With v2-sregTM, we obtain for CaOCl [C2/m, no. 12] a calculated VBM–CBM gap of 3.21 eV.
Calculations on Li2ZrO3 [Cmmm] with HSE12s yield a calculated VBM–CBM gap of 5.43 eV. Measurements on Li2ZrO3 (C2/c) find a smallest direct gap of 5.5 eV (powder, UV-vis diffuse reflectance).
Calculations on BiInSe2(10-10) surface [R-3m, no. 166] (slab thickness = 6.1 Å) with HSE06 yield a calculated VBM–CBM gap of 1.06 eV.
With HSEsol, we obtain for V2CGe MAX phase(11-20) surface (slab thickness = 7.4 Å) a calculated VBM–CBM gap of 0.00 eV. In the lab, bulk V2CGe (MAX phase, P63/mmc) shows a band gap of 0 eV (a metal, no gap).